Simulation summary

compound & symmetry & system & method & remark & computed E_gap [eV] & measured \\
\hline
CaCu5-type GdCu5 & - & under biaxial strain of +2% in the (0001) plane & DFT (r2SCAN) & doubtful & 0.00 & - \\
WO2F2 & Pmc21 & -2% biaxial strain in the (100) plane & rev-vdW-DF2 & doubtful & 1.76 & - \\
ordered MoS0.5Se1.5 & Pmn2_1, No. 31 & under biaxial strain of -2.4% in the (001) plane & r2SCAN+D3(BJ) & - & 1.05 & - \\
Hf3SiO8 & C2/m & - & GW (G₀W₀@PBE) & - & 4.33 & - \\
fcc Co & - & - & vdW-DF & - & 0.00 & band gap 0 eV (A1, metallic, no gap) \\
wurtzite AlN & P63mc & +2% biaxial strain in the (0001) plane & GW (G₀W₀@LDA) & - & 5.21 & unstrained AlN (wurtzite, P63mc): band gap 6.2 eV (300 K, direct) \\
Ga4SnSiO10 & Amm2, No. 38 & - & HSE06@PBE & - & 4.00 & - \\
MnP-type CrP & Pnma, No. 62 & under biaxial strain of -4.5% in the (100) plane & DFT-PBE & - & 0.00 & - \\
GeSi5 & P3m1, No. 156 & - & HSE06@PBE & - & 0.92 & - \\
Co3InN & Pm-3m, No. 221 & fixed Co3CdN cell & revPBE & - & 0.00 & - \\
Si4Ge3C & P-43m, No. 215 & - & DFT-PBE & - & 0.00 & - \\
Mg4SeTe3 & P3m1 & -0.5% biaxial strain in the (0001) plane & GW (G₀W₀@PBE) & - & 3.33 & - \\
ordered GeS0.25Se0.75 & Pm, No. 6 & under biaxial strain of +3.6% in the (001) plane & HSE06@PBE & - & 1.41 & GeS0.25Se0.75 (alloy, Pnma): band gap 1.27 eV (nanostructure, diffuse reflectance) \\
ordered CdS0.5Se0.5 & P3m1, No. 156 & under biaxial strain of +1% in the (0001) plane & HSE06@PBE & - & 1.46 & - \\
LaBiAl2O6 & R32, No. 155 & under 8 GPa pressure & DFT-PBE & - & 2.83 & - \\
NiCu & R-3m, No. 166 & - & AM05 & - & 0.00 & - \\
ordered Ge1.5Sn1.5N4 & R-3m, No. 166 & under biaxial strain of -1% in the (11-20) plane & HSE06@PBE & - & 1.66 & - \\
Pb2ScBiO6 & P4/mmm & - & TPSS & - & 0.00 & - \\
anti-Ruddlesden-Popper Sr4P2O & I4/mmm, No. 139 & - & revPBE+D3(BJ) & - & 1.28 & - \\
PbSnAs2 & R3m, No. 160 & under 1 GPa pressure & DFT (LDA) & - & 0.00 & - \\
Ba2NdIn & Fm-3m, No. 225 & - & DFT (r2SCAN) & - & 0.00 & - \\
In2AlSb3 & P3m1 & - & GW (G₀W₀@PBE) & - & 0.68 & - \\
NaNO2 & Imm2 & -1.2% biaxial strain in the (100) plane & PBE0@PBE & - & 5.21 & unstrained NaNO2 (Imm2): optical gap 3.14 eV (single crystal, 298 K, approximate, optical absorption edge) \\
quartz-type BPO4 & P3_121, No. 152 & - & HSE06@PBE & - & 9.42 & - \\
2H delafossite CuAlO2 & - & - & GW (G₀W₀@PBE) & - & 2.99 & - \\
YGa2AlN4 & Pm, No. 6 & under biaxial strain of +1.6% in the (001) plane & GW (G₀W₀@PBE) & - & 2.25 & - \\
Bi2RuScO6 & P4/mmm, No. 123 & under 8 GPa pressure & HSEsol & - & 0.00 & - \\
rock salt AgCl & - & under biaxial strain of +1.5% in the (110) plane & DFT-PBE & - & 0.84 & unstrained AgCl (Fm-3m): band gap 3.2 eV (298 K) \\
ordered In0.5Al0.5Sb & P3m1, No. 156 & P3m1-ordered, unlike-pair fraction 17% & DFT-PBEsol & - & 0.27 & - \\
InAg3O2 & R-3m, No. 166 & under 7.5 GPa pressure & hybrid DFT (HSE06) & - & 0.00 & - \\
TiNbMo2 & Imm2, No. 44 & under biaxial strain of +0.8% in the (001) plane & DFT (LDA) & - & 0.00 & - \\
hexagonal-diamond Ge & P6_3/mmc, No. 194 & uniaxial strain ε = +0.8% along [11-20] & DFT (r2SCAN) & - & 0.00 & - \\